orthorhombic YSF (Pnma), keeping the LaSF lattice by DFT-PBEsol => calculated minimum direct band gap 2.978 eV
cubic LiCa$_{4}$B$_{3}$N$_{6}$ (Im-3m) by hybrid DFT (HSE06) => lattice parameter along the a axis 7.100 angstrom, mass density 2.633 g/cc, avg. NN distance r$_{NN}$ 1.742 angstrom [lab value: a = 7.115 Å (diffraction), density = 2.626 g/cm³ (cubic, X-ray density)]
Cd3S2Se (Immm) by MACE-MPA-0 (machine-learned potential) => lowest zone-center optical phonon frequency (negative if imaginary) 53.44 1/cm
cubic hafnium palladium platinum germanide Hf$_{4}$PdPt$_{3}$Ge$_{4}$ (P-43m) by PBEsol+DMFT => maximum dynamically screened moment of a d shell in the paramagnetic state 0.000 μB, largest instantaneous d-shell moment m$_{inst}$ 0.844 μB
orthorhombic calcium yttrium carbide CaYC$_{4}$ (Cmmm), uniaxial [001] strain of +3% by N12 => average volume per atom 14.3 Å³ per atom
2H delafossite AgAlO$_{2}$ by PET-OMAD-S (machine-learned potential) => average lattice thermal conductivity at 300 K 39.09 W/mK, basal-plane (⊥ c) lattice thermal conductivity at T = 300 K 42.69 W/mK, phonon thermal conductivity along the c-axis at 300 K 31.90 W/mK, directionally averaged lattice thermal conductivity at 300 K without isotope scattering 39.56 W/mK
Ni3Cu (P4/mmm) by SevenNet-l3i5 (machine-learned potential) (remark: without LO-TO splitting) => maximum zone-center phonon frequency (no LO-TO splitting) 294 1/cm
orthorhombic intermetallic Y$_{2}$Rh$_{2}$Cu (Immm) by hybrid DFT (HSE06) => density of states within about 0.2 eV of the Fermi energy 0.383 states/eV per atom, polycrystalline shear modulus in the Voigt-Reuss-Hill approximation 34.77 GPa, E$_{Hill}$ 94.51 GPa, Poisson's ratio (Hill) 0.359, polycrystalline longitudinal elastic wave velocity v$_{l}$ 4.537 km/s, polycrystalline shear wave velocity 2.126 km/s
ZrGeO4 (Pmn21) by PET-OMat-S (machine-learned potential) => polycrystalline shear modulus in the Voigt-Reuss-Hill approximation 102.5 GPa, E$_{Hill}$ 262.0 GPa, Poisson's ratio (Hill) 0.278, polycrystalline longitudinal elastic wave velocity v$_{l}$ 7.772 km/s, polycrystalline shear wave velocity 4.309 km/s, Debye temperature from elastic constants 634.6 K
rhombohedral ordered AlP$_{0.5}$As$_{0.5}$ (R-3m), +1.6% biaxial strain parallel to (0001) by DFT-PBEsol => calculated band gap E$_{g}$ 0.00 eV
CuAlSeS (Cm) by DFT (r2SCAN) => E$_{f}$ -0.73 eV per atom
tetragonal calcium silver gallium germanide CaAg$_{2}$GaGe (I4mm) by hybrid DFT (HSE06) => elastic stiffness coefficient c$_{33}$ 102.2 GPa, elastic stiffness coefficient c$_{44}$ 28.33 GPa, Poisson's ratio (Hill) 0.327, polycrystalline longitudinal elastic wave velocity v$_{l}$ 3.939 km/s, polycrystalline shear wave velocity 1.998 km/s, Debye temperature from elastic constants 242.3 K
cubic hafnium tantalum phosphide Hf$_{3}$TaP (Pm-3m) by WC => calculated band gap E$_{g}$ 0.00 eV
hexagonal intermetallic YZrPt$_{4}$Al$_{2}$ (P-6m2) by hybrid DFT (HSE06) => calculated band gap E$_{g}$ 0.00 eV
tetragonal lithium silver gallium telluride LiAgGa$_{2}$Te$_{4}$ (I-4) by DFT (r2SCAN) => directionally averaged hole effective mass (harmonic mean) 0.314 m₀
cubic intermetallic SrAg$_{5}$ (F-43m) by r2SCAN+SOC => E$_{f}$ -0.14 eV per atom